Calculated properties

formula & space group & case & method & calculated E$_{gap}$ [eV] & expt. \\
\hline
La2NiSb & Amm2 & - & r2SCAN+rVV10 & 0.00 & - \\
Ag3AuSe2 & R-3c & on the lattice of Na3AuSe2 & GW (G0W0@HSE06) & 1.52 & unstrained Ag3AuSe2 (I4132): band gap 0.9 eV (powder, diffuse reflectance) \\